Calculated properties

Hf2CN (space group R-3m, no. 166), zirconium-for-hafnium substitution (next to 3 C and 3 N), biaxially strained by -0.5% in the (0001) plane ({111} in cubic notation), substituted fraction 1/16 by PBEsol → unit cell dimension a 3.206 Å, unit-cell parameter c 31.61 Å, average bond length at the dopant site (6 nearest neighbors) 2.294 Å, volume change per atom 0.141 %
Li2TiMoO6 (space group R3), Zn substituting for Li (6-fold site), 25% Zn by PBE → unit cell dimension a 5.121 Å, unit-cell parameter c 13.75 Å, average bond length at the dopant site (6 nearest neighbors) 2.147 Å, volume change per atom 0.511 %
In3Al2P3As2 (space group Cm, no. 8), neutral aluminum antisite on the indium site (site 1 of 3), 30-atom supercell by PBE+D3(BJ) → calculated largest energy gap near the Fermi level 0.724 eV, calculated highest occupied to lowest unoccupied eigenvalue gap 0.724 eV
GaAl4As5 (space group Imm2, no. 44), neutral arsenic antisite on the aluminum site (site 2 of 2), 30-atom simulation cell, with respect to the elemental phases by PBE+D3(BJ) (remark: doubtful: it includes the strain energy of another functional's geometry) → E_form 2.09 eV
c-BP by optB88-vdW → GH 163.9 GPa, modulus of elasticity (Hill average) 366.0 GPa, elastic constant C11 340.4 GPa, elastic constant C12 68.19 GPa, elastic constant C44 185.7 GPa, Poisson's ratio νH in the Hill approximation 0.116; vs measured: shear modulus 136 GPa, Young's modulus 324 GPa, C11 315 GPa (293 K), C12 100 GPa (293 K), C44 160 GPa (zincblende, 298 K, Brillouin scattering), Poisson's ratio 0.19
hexagonal-diamond Ge (space group P63/mmc), (10-11) surface, 7.7 Å film, hydrogen-capped by PBEsol → slab thickness between the outermost non-H nuclei 6.679 Å, d_min (non-H atoms only) 2.421 Å
InGaZnO4 (space group R3m), neutral In vacancy, 28-atom cell by PBEsol+D3(BJ) → net magnetic moment of the simulation cell (spin only) 3 Bohr magnetons, largest on-site spin moment 0.310 Bohr magnetons
BeCd3Zn2S6 (space group P3m1), neutral Zn-on-Cd antisite (site 2 of 3), 36-atom cell, from the pure elements by MACE-MPA-0 (machine-learned potential) → E_form -0.48 eV
TaWMo2S8 (space group P3m1, no. 156), neutral tantalum antisite on the molybdenum site (site 1 of 2), 36-atom supercell by r2SCAN+rVV10 → N(E) within ~0.4 eV of EF 0.272 states/eV per atom
Heusler LiPd2Ga by PBEsol → unit cell dimension a 5.966 Å
bulk Janus 3R-MoSSe by HSE06 → calculated band gap Eg 1.36 eV; vs measured: MoSSe (P3m1): band gap 1.96 eV (film, 1 layer, 13 K, scanning tunnelling spectroscopy)
LaYAl2O6 (space group R32, no. 155), silicon-for-aluminum substitution, 1 of 8 replaced by PBEsol → calculated largest energy gap near the Fermi level 4.382 eV, calculated highest occupied to lowest unoccupied eigenvalue gap 0.000 eV